Calculated properties

According to SevenNet-l3i5 (machine-learned potential), C14 Laves phase TiFe<sub>2</sub> in No. 194 has a volume of 13 Å3/atom. Experiment gives it a volume of 12.89 Å³/atom (diffraction).